Task: estimate the DFT (PBEsol) result for W₄BC in Pca2₁, orthorhombic ((2+2) SL).
Answer: electronic DOS in a window of about ±0.4 eV centered on the Fermi energy 0.444 states/eV per atom

Q: What does LAK give for Nb2CrRh in P4/mmm?
A: The theoretical band gap Eg is 0.00 eV.

Task: estimate the r2SCAN meta-GGA result for WAl₅ intermetallic in P6₃22, hexagonal.
Answer: atomic volume 15.1 Å3/atom

Q: What does WC give for Pt2Ni in I4/mmm?
A: The net spin moment is 0.45 Bohr magnetons per atom.

Q: What does r2SCAN meta-GGA give for Ni?
A: The electronic DOS in a window of about ±0.4 eV centered on the Fermi energy is 1.186 states/eV per atom, the spin polarisation of the electronic states near the Fermi level is -75.98 % and the maximum local spin moment is 0.804 Bohr magnetons.
Experiment gives it an ordered moment of 0.6 μB (for Ni, reduced to saturation at 0 K).

Q: What does r2SCAN meta-GGA give for Nb₄Se₃S₃ in Pm, monoclinic ((1+1) SL)?
A: The atomic volume is 19.5 Å3/atom.

Task: estimate the DFT-LDA result for TaMoRu2Si2 in Pmm2 (1 + 1 superlattice).
Answer: electronic DOS in a window of about ±0.4 eV centered on the Fermi energy 0.513 states/eV per atom

Q: What does PBEsol+DMFT give for MgNbFe2 in Fm-3m?
A: The maximum dynamically screened moment of a d shell in the paramagnetic state is 0.436 Bohr magnetons, the maximum instantaneous local moment of a d shell is 1.761 Bohr magnetons and the quasiparticle mass renormalization is 1.541.

Q: What does r2SCAN meta-GGA give for AlInCu₂S₂TeSe in P1, triclinic ((3+3) SL)?
A: The theoretical band gap Eg is 0.93 eV.

Q: What does HSE06 hybrid DFT give for USbTe in P4/nmm, tetragonal?
A: The theoretical band gap Eg is 0.00 eV.
As measured, it has a band gap of 0 eV (a metal, no gap).

Task: estimate the PET-OMAD-S (machine-learned potential) result for Y₆Ru₄ZnCd intermetallic in P4/mmm, tetragonal ((1+1) SL).
Answer: isotropic shear modulus μ (Hill approximation) 38.28 GPa, Young's modulus E in the Hill approximation 100.2 GPa, C11 165.0 GPa, C12 54.67 GPa, C13 57.66 GPa and C33 122.2 GPa

Q: What does rVV10 give for AcHClI in R3m (remark: doubtful)?
A: The orientationally averaged effective hole mass (harmonic average) is 1.723 m_e.